First-principles data

When CoGe (P213) is measured, the band gap is 0 eV (metallic, no gap). RPBE gives B20 cobalt monogermanide [P2_13] a calculated E_gap of 0.00 eV.
HSE06@PBE predicts that a sheet of monoclinic ordered WS0.5SeTe0.5 [Cm] (1-layer slab) has a calculated E_gap of 1.91 eV.
PBE gives the orthorhombic V2NbTa2C5 (010) surface [Immm] (8.8 Å thick layer) a calculated E_gap of 0.00 eV.
Measurements on PbS0.5Se0.5 (alloy, Fm-3m) find a band gap of 0.33 eV (300 K). optB88-vdW gives rhombohedral ordered PbS0.5Se0.5 [R-3m] a calculated E_gap of 0.41 eV.
HSE06@PBE predicts that a (100) film of InGaO3 (thickness: approx. 13 Å, indexing: ordered cell, substitution: Al for outermost In) has a calculated E_gap of 3.67 eV.
PBE predicts that the monoclinic BaNCSCl (010) surface [P2_1/m] (9.2 Å thick layer) has a calculated E_gap of 4.06 eV.
r²SCAN+SOC predicts that the cubic ScTaRu2 (110) surface [Fm-3m] (8.9 Å thick layer) has a calculated E_gap of 0.00 eV.
vdW-DF-C09 predicts that the tetragonal TiBrCl (100) surface [P4/nmm] (11.0 Å thick layer) has a calculated E_gap of 0.41 eV.